Benchmark for LiBaB9O15 (R3c)

Volume. Measurements give 11.54 Å³/atom (diffraction) and 11.40 Å³/atom (290 K, diffraction). Calculations give 11.46 Å³/atom with r2SCAN meta-GGA.